| Formula | Space group | System | Functional | Remark | Largest on-site spin moment [Bohr magnetons] | observed |
|---|---|---|---|---|---|---|
| TiSiO4 | Pnc2 | V substituting for Ti, 1 in 4 | DFT-PBE | doubtful | 0.741 | - |
| ScSbSeTe2 | Cm | Sn(Sc) (9-fold site), 1 in 6 | B3LYP | - | 0.085 | - |
| Hg2Zn3S2Se3 | Cm | neutral v(Hg) (next to 1 S and 3 Se), 30-atom cell | revPBE | - | 0.000 | - |
| Al6C3N2 | R-3m | neutral v(C) (4-fold site), 33-atom cell | PBEsol+D3(BJ) | - | 0.000 | - |
| Rb4MoSe2S2 | Cmm2 | - | DFT-PBEsol | - | 1.349 | - |
| TiVO4(010) slab | Pmn2_1 | 7.4 Å film | DFT-r2SCAN | - | 0.857 | - |
| Ca16SCl31 | R3m | - | r²SCAN+D3(BJ)-ATM | - | 0.650 | - |
| Y2GeSiO7 | Cm | neutral v(Y), 33-atom cell | DFT-PBEsol | - | 0.420 | - |
| Ga4Al12SiN15 | R3m | - | PBE+D3(BJ) | - | 0.362 | - |
| GdSc4In3O12 | P3m1 | - | B3LYP | - | 6.786 | - |
| Li2HfWO6 | R3 | Sc(Hf), 1 in 4 | PW91 | - | 0.138 | - |
| trilithium hexafluoroferrate | P-31m | - | SCAN | - | 4.243 | - |
| AlFeP2S6 | - | sheet | vdW-DF2 | - | 2.946 | - |
| YBaCuFeO5 | P4mm | - | DFT-PBEsol | - | 3.177 | - |
| Ti3O5 | Cmcm | - | DFT-HSE06 | - | 0.641 | - |
| HfVO4(100) slab | Cmmm | 6.5 Å film | DFT-PBE | - | 1.151 | - |
| EuCd2As2(0001) slab | P-3m1 | 7.1 Å film | DFT-r2SCAN | - | 6.850 | - |
| MgNiO2(11-20) slab | R-3m | 4.5 Å film | DFT-PBEsol | - | 1.066 | - |
| tetragonal LiH2N | - | C(N), 25% C | DFT-PBEsol | doubtful | 0.162 | - |
| lead ferrotantalate | Fm-3m | - | DFT-PBEsol | not the ground state | 3.794 | Pb2FeTaO6 (alloy, R3m): ordered moment 3.08 μB (for Fe, 10 K, neutron powder diffraction) |
| Cd3CoSe2S2 | Amm2 | - | DFT-HSE06 | - | 2.599 | - |
| MnZnS2 | P3m1 | (11-20) surface, 7.7 Å film | DFT-PBEsol | not the ground state | 4.175 | - |
| chromium(III) oxide chloride | - | ultrathin sheet | DFT (LDA) | - | 2.779 | - |
| Al5P3Sb2 | R3m | neutral Al(Sb) (site 2 of 2), 40-atom cell | WC | - | 0.000 | - |